Crystal	Symmetry	System	observed	Theory	Remark	Result
W-Mo-Ru-Cu compound W₂Mo₄RuCu	Pmmm	-	-	DFT-PBEsol	-	calculated band gap 0.0 eV
potassium sodium gold selenide (KNa₂AuSe₂)	Pnnm	-	-	r²SCAN50+SOC	-	volume 27 Å³/atom
copper gallium aluminum selenide (Cu₂GaAlSe₄)	I-42m	-	-	DFT-PBEsol	doubtful: the gap is so narrow that the bands may be inverted	hole mass (harmonic mean over directions) 0.123 m_e
RuB	P-6m2	+3.6% biaxial strain in the (11-20) plane	-	WC	-	density of states within about 0.2 eV of the Fermi level 0.298 states/eV per atom; mean Fermi velocity 6.144 10⁵ m/s
ZnLi3	Pm-3m	-	-	MS2	-	density of states within about 0.2 eV of the Fermi level 0.389 states/eV per atom; mean Fermi velocity 7.985 10⁵ m/s
Y-Pt-Pd compound YPt₂Pd	P4/mmm	-	-	MS2	-	calculated band gap 0.0 eV
Mg-Ga compound MgGa	P-6m2	-	-	DFT-HSE06	-	density of states within about 0.2 eV of the Fermi level 0.313 states/eV per atom; mean Fermi velocity 13.70 10⁵ m/s
vanadium aluminum carbide (VAlC₂)	P3m1	-	-	DFT-PBEsol	-	energy of formation 0.1 eV/atom
cadmium zinc telluride (CdZn₂Te₃)	Cc	under biaxial strain of -1.5% in the (001) plane	-	DFT (LDA)	-	calculated band gap 0.8 eV
IrNiCu2Al4	Pmmm	-	-	HISS	-	calculated band gap 0.0 eV
SiGe₇	P-4m2	uniaxially strained by -2% along [110]	-	DFT-HSE06	-	calculated band gap 0.7 eV
Ga₃AlSb₃N	Pmm2	-	-	MACE-MPA-0 (machine-learned potential)	-	energy of formation -0.1 eV/atom
B2 ScIr	-	-	volume = 16.48 Å³/atom (diffraction)	DFT-PBEsol	-	volume 16 Å³/atom
tantalum iridium silicide (TaIrSi)	F-43m	-	-	PET-OMat-S (machine-learned potential)	-	bulk modulus 205 GPa
hafnium titanium germanide (HfTiGe₄)	Amm2	under biaxial strain of -2.4% in the (001) plane	-	DFT-PBEsol	-	density of states within about 0.2 eV of the Fermi level 0.323 states/eV per atom; energy relative to the unstrained cell 15.74 meV/atom; mean in-plane stress, positive in tension -6.676 GPa
RbPBr6	C2/m	+3% biaxial strain in the (001) plane, other dimensions held	-	DFT-r2SCAN	without LO-TO splitting	top optical phonon 346 cm-1
La2Rh4ZnIn5	Cmmm	-	-	HSEsol	-	volume 20 Å³/atom
Cd₂Hg₂SeTe₃	P3m1	-	-	DFT (LDA)	-	lowest optical phonon at the zone centre (negative if imaginary) 20.26 cm⁻¹
Sb₃InSe₂S₂Te₂	Cm	-	-	r²SCAN+D3(BJ)+SOC	-	mean electron mass 0.17 m_e
CrAlH6	R-3	-	-	mBJ	doubtful	hole mass (harmonic mean over directions) 3.432 m_e
ZnCdSSe	Cm	-	-	DFT-r2SCAN	-	energy of formation -0.8 eV/atom
Ba-Sr-La compound BaSr₂La	P4/mmm	-	-	BLYP	doubtful: it relaxed to a cell whose proportions differ from the given one's by over 8%	energy of formation 0.1 eV/atom
barium silver gallium germanide (BaAg₂GaGe)	I4mm	-	-	DFT-HSE06	-	energy of formation -0.3 eV/atom
tungsten ruthenium vanadium carbide (WRu₂VC₄)	Pmm2	-	-	LDA+SOC	-	density of states within about 0.2 eV of the Fermi level 0.223 states/eV per atom